Computed values

Formula, Symmetry, System, Theory, Remark, Result, measured
orthorhombic PdMn3B2, Fmm2, -, r2SCAN+rVV10, -, density of states N(E) averaged over approximately E_F ± 0.2 eV 0.693 states/eV per atom; spin polarization P close to the Fermi level -38.57 %; maximum site-projected spin moment 3.224 μB, -
tetragonal Cu2ZnI4, I-42m, uniaxial strain ε = +1% along [100], PBEsol, -, strain energy E_s 0.198 meV atom⁻¹; uniaxial tensile stress (negative in compression) 0.214 GPa, -
trigonal Ti2RhAl3, P3m1, -, PET-OMAD-S (machine-learned potential), without LO-TO splitting, maximum zone-center phonon frequency (no LO-TO splitting) 374 cm⁻¹, -
YSc2InN4, Pmm2, -, PBEsol, -, conduction-band effective mass 0.26 mₑ, -
tetragonal Cs2GeF2Cl4, I4/mmm, pressurized to 4 GPa, r2SCAN+D3(BJ), without LO-TO splitting, maximum zone-center phonon frequency (no LO-TO splitting) 566 cm⁻¹, -
CdO, F-43m, -, PET-OMat-S (machine-learned potential), -, mean atomic volume 17.1 Å³/atom, CdO (Fm-3m): volume = 12.94 Å³/atom (diffraction)
cubic MgPd2, Fd-3m, -, r2SCAN, -, mass density 7.780 g/cm³; nearest-neighbor distance averaged over all atoms 2.766 Å; lattice constant a 7.398 Å; average Pd-site bond length (6 nearest neighbors) 2.616 Å, -
rhombohedral NaIBr6, R-3, -, r2SCAN0+SOC, -, calculated direct band gap 3.173 eV, -
trigonal GaAl2N3, P3m1, pressurized to 3 GPa, r2SCAN0, -, calculated bandgap energy 5.38 eV, "GaAl2N3 (alloy, P63mc): band gap = 4.87 eV (film, optical transmittance and reflectance)"
trigonal ordered Ba0.5Sr0.5AgSb, P-3m1, -, TASK, -, conduction-band effective mass 0.29 mₑ, -
hexagonal AgAu2Al, P63/mmc, -, SOGGA, -, density of states N(E) averaged over approximately E_F ± 0.2 eV 0.331 states/eV per atom, -
rhombohedral SbScO3, R3m, -, PBEsol, -, static dielectric constant ε_0 13.0, -
tetragonal HfMoNiSi2, I-4m2, lattice fixed to that of HfCoNiSi2, r2SCAN, without LO-TO splitting, maximum zone-center phonon frequency (no LO-TO splitting) 629 cm⁻¹, -
hexagonal ZnS, P63mc, uniaxial strain ε = -0.5% along [1-100], HSE06, -, c-axis lattice parameter 50.18 Å; mass density 4.061 g/cm³; nearest-neighbor distance averaged over all atoms 2.345 Å; shortest center-to-vertex distance in the Zn coordination polyhedron 2.345 Å; d_max from Zn to its first coordination shell 2.352 Å; average lateral strain 0.143 %, "unstrained ZnS (16-layer polytype, P63mc): a = 3.82, c = 50.08 Å (diffraction); unstrained ZnS (α, hexagonal, P63mc): density = 3.98 g/cm³"
zinc-blende MgSe, -, "+3% biaxial strain in (110), no Poisson relaxation", PET-OMAD-S (machine-learned potential), -, strain energy E_s 14.04 meV atom⁻¹; mean in-plane stress (negative in compression) 2.718 GPa, -
monoclinic ordered PtGeTe0.5S0.5, P21, pressurized to 10 GPa, PBEsol, -, frequency of the lowest Γ-point optical mode (negative values denote imaginary frequencies) 92.39 cm⁻¹, -
CsRbNa2S2, P4mm, -, HSE06+BSE, -, refractive index at 589 nm including excitonic effects 2.253, -
cubic BN, F-43m, shear strain of +3% between the [110] and [001] directions, GFN1-xTB (tight binding), without LO-TO splitting, maximum zone-center phonon frequency (no LO-TO splitting) 1040 cm⁻¹, "unstrained BN (zinc blende (cubic), F-43m): highest zone-centre phonon = 1056 cm⁻¹ (Raman scattering)"
orthorhombic Bi4O4TeS, Cmmm, -, PBEsol, without LO-TO splitting, maximum zone-center phonon frequency (no LO-TO splitting) 461 cm⁻¹, -
BaP, P-62m, -, PBEsol, -, mean atomic volume 32.1 Å³/atom, -
monoclinic YBiSe2F2, Pm, -, PET-MAD-S 1.6+D3(BJ) (machine-learned potential), -, maximum zone-centre phonon frequency ω_max of the modelled cell 373.0 cm⁻¹; BiSeF–YSeF mixing energy (P3m1 endmembers as reference) -14.55 meV atom⁻¹, -
trigonal CaCu2Se2, P-3m1, -, PBEsol, -, mean atomic volume 18.9 Å³/atom, -
γ-Si3N4, Fd-3m, +5.4% shear strain between [001] and [110], r2SCAN+D3(BJ), -, frequency of the lowest Γ-point optical mode (negative values denote imaginary frequencies) 313.4 cm⁻¹; average electronic part of the relative permittivity 4.902; direction-averaged n(0) 2.214, "unstrained Si3N4 (amorphous): electronic permittivity = 3.8; unstrained Si3N4 (amorphous, noncrystalline): refractive index = 2.022 (at 619.9 nm)"
hexagonal TiHf4AlC2, P-6m2, -, HSE06, -, E_f -0.64 eV atom⁻¹, -
Ga2Al2As3Bi, R3m, -, PBEsol, without LO-TO splitting, maximum zone-center phonon frequency (no LO-TO splitting) 347 cm⁻¹, -
orthorhombic Ta2FeCoPt4, Cmmm, -, rMS-RPBEl, doubtful: it includes the strain energy of another functional's geometry, E_f -0.65 eV atom⁻¹, -
hexagonal BaCaOSe, P63mc, lattice fixed to that of BaCaOS, HSE06, without LO-TO splitting, maximum zone-center phonon frequency (no LO-TO splitting) 574 cm⁻¹, -
orthorhombic Al3B2As5, Imm2, -, PET-MAD-S 1.6 (machine-learned potential), -, E_f -0.24 eV atom⁻¹, -
monoclinic Pb2Ge3C, Cm, pressurized to 6 GPa, HSE06, -, calculated bandgap energy 0.00 eV, -
rhombohedral ordered Mg0.2Cd0.8Te, R3m, uniaxial strain ε = +1.5% along [1-100], HSE06, -, average lateral strain -0.485 %, -
rhombohedral K2BaW2O8, R-3m, -, r2SCAN, -, mean atomic volume 17.3 Å³/atom, -
tetragonal ordered Mg0.5Hg0.5SnP2, I-4, -, PET-OMAD-S (machine-learned potential), -, mean atomic volume 24.8 Å³/atom, -